Calculated properties

With r²SCAN, we obtain for Pb3HgSe2Te2 (R3m) (remark: without LO-TO splitting) a highest phonon wavenumber at q = 0 (without LO–TO splitting) of 138 cm⁻¹.
Calculations on Pb3Sn3S2Se4 (P-3m1) ([1-100] axis strained uniaxially by +0.75%) with PBEsol (remark: without LO-TO splitting) yield a highest phonon wavenumber at q = 0 (without LO–TO splitting) of 224 cm⁻¹.
Calculations on In2Ga4NP4As (P1) (biaxially strained by -1% in the (100) plane) with PBEsol yield a lowest q = 0 optical phonon frequency ν_opt (minus sign if imaginary) of 61.61 cm⁻¹.
Calculations on Ta2Se (P4/nmm) with r2SCAN+D3(BJ) yield an average DOS within approximately ±0.4 eV of the Fermi level of 0.529 states/eV per atom.
With mTASK, we obtain for Al5P4As (I-4m2) (remark: doubtful) an electron effective mass of 0.34 m_e.
With vdW-DF-cx, we obtain for Ta3Al2 (P4/mbm) a calculated bandgap of 0.0 eV.
Experiment gives unstrained AgGaS2 (chalcopyrite, I-42d) a band gap of 2.55 eV. With GLLB-SC, we obtain for chalcopyrite AgGaS2 (I-42d) (-3% biaxial strain in the (001) plane) a calculated lowest direct bandgap of 2.317 eV.
Calculations on Ba2AuP (Fm-3m) with HSE06 yield a calculated bandgap of 1.0 eV.
Calculations on CaSnS3 (Pnma) with r²SCAN (remark: doubtful) yield an average ε∞ of 8.189 and a n_avg (long-wavelength limit, mean over directions) of 2.862.
Calculations on Si3C (P-3m1) (+1% uniaxial strain along [11-20]) with PBEsol yield a calculated bandgap of 0.0 eV.
With LDA, we obtain for Ca3Mg3Ge2O2 (Fmm2) an average DOS within approximately ±0.4 eV of the Fermi level of 0.114 states/eV per atom and a Ca3GeO–Mg3GeO mixing energy (Imma endmembers as reference) of -1.463 meV atom⁻¹.
Calculations on MgCu2GeSe4 (I-42m) (+3% strain along [001], no Poisson relaxation) with revPBE0 yield a calculated bandgap of 1.8 eV.
With EAM (force field), we obtain for AlAu2Cu9 (P-3m1) a bulk modulus B0 of 100 GPa.
With r2SCAN+rVV10, we obtain for Cd3ZnTe4 (Pmm2) a V/N of 33 A^3/atom.
With MS-B86bl, we obtain for W2IrCo (I4/mmm) a V/N of 14 A^3/atom.
Calculations on Ba2BeN2 (I4/mmm) ([100] axis strained uniaxially by -0.75%) with MACE-MPA-0 (machine-learned potential) yield a strain energy per atom of 0.238 meV atom⁻¹ and a uniaxial tensile stress (negative in compression) of -0.500 GPa.
With SCAN, we obtain for manganese diselenide (P6_3/mmc) (remark: not the ground state; doubtful) an average DOS within approximately ±0.2 eV of the Fermi level of 0.310 states/eV per atom.
With HISS, we obtain for CsCl-type RuSi (Pm-3m) (+3.38% shear strain between [110] and [001]) a lowest q = 0 optical phonon frequency ν_opt (minus sign if imaginary) of 190.5 cm⁻¹.
With r²SCAN, we obtain for InSb3P2As2 (Cm) (on the lattice of InGa3P2As2) (remark: without LO-TO splitting) a highest phonon wavenumber at q = 0 (without LO–TO splitting) of 262 cm⁻¹.
Calculations on Ga4AlAs5 (I-4) with PET-OMAD-S (machine-learned potential) yield a heat of formation of -0.3 eV atom⁻¹.
Calculations on Ge2As2Te5 (P-3m1) (biaxially strained by -0.8% in the (10-10) plane) with rVV10 yield a V/N of 29 A^3/atom.
Calculations on Ba3Sr3B2P2O6 (P-6m2) with GW (G₀W₀@HSE06) yield a calculated bandgap of 3.4 eV.
With PET-MAD-S 1.6 (machine-learned potential), we obtain for Zn6Se5S (P31m) an average lattice thermal conductivity at room temperature of 14.44 W/(m K), a phonon thermal conductivity perpendicular to the c-axis at room temperature of 14.53 W/(m K), a lattice thermal conductivity κL along c at room temperature of 14.26 W/(m K) and an average lattice thermal conductivity of the isotopically pure crystal at room temperature of 15.10 W/(m K).
With CAM-B3LYP, we obtain for rubidium hexachlorotitanate (P-3m1) a calculated bandgap of 6.5 eV.
Calculations on Mg2B (P-3m1) with RPA@r2SCAN (remark: doubtful: it includes the strain energy of another functional's geometry) yield a heat of formation of -0.1 eV atom⁻¹.
Calculations on MnPt5 (Cmmm) with LDA+SOC yield a net magnetization of 0.7 Bohr magnetons per atom.
With r2SCAN+D3(BJ), we obtain for BrCl (Cmcm) (+1% biaxial strain in the (100) plane) (remark: doubtful: it relaxed to a cell whose proportions differ from the given one's by over 8%) a V/N of 29 A^3/atom.
Calculations on Be2CdZn2S5 (R3m) with r²SCAN yield a theoretical density of 3.781 g cm⁻³, an average nearest-neighbour interatomic distance of 2.216 angstrom, a length of lattice vector a of 3.716 angstrom, a c lattice constant of 46.43 angstrom and a mean first-shell distance at the S site of 2.269 angstrom.
With LDA, we obtain for BTe (Fmm2) a V/N of 21 A^3/atom.
With HSE06, we obtain for Ba4AsP11 (P1) a length of lattice vector a of 6.540 angstrom, a unit cell dimension b of 7.874 angstrom, a c lattice constant of 8.223 angstrom, a theoretical density of 3.920 g cm⁻³ and an average nearest-neighbour interatomic distance of 2.459 angstrom.
When unstrained ZnS (F-43m) is measured, the highest zone-centre phonon is 277 cm⁻¹ (Raman scattering at room temperature). Calculations on wurtzite zinc sulfide (+0.75% shear, axes [0001] and [1-100]) with SG4 (remark: without LO-TO splitting) yield a highest phonon wavenumber at q = 0 (without LO–TO splitting) of 336 cm⁻¹.
Calculations on Sr2Ge3Al (P-6m2) with HSE06 yield a V/N of 25 A^3/atom.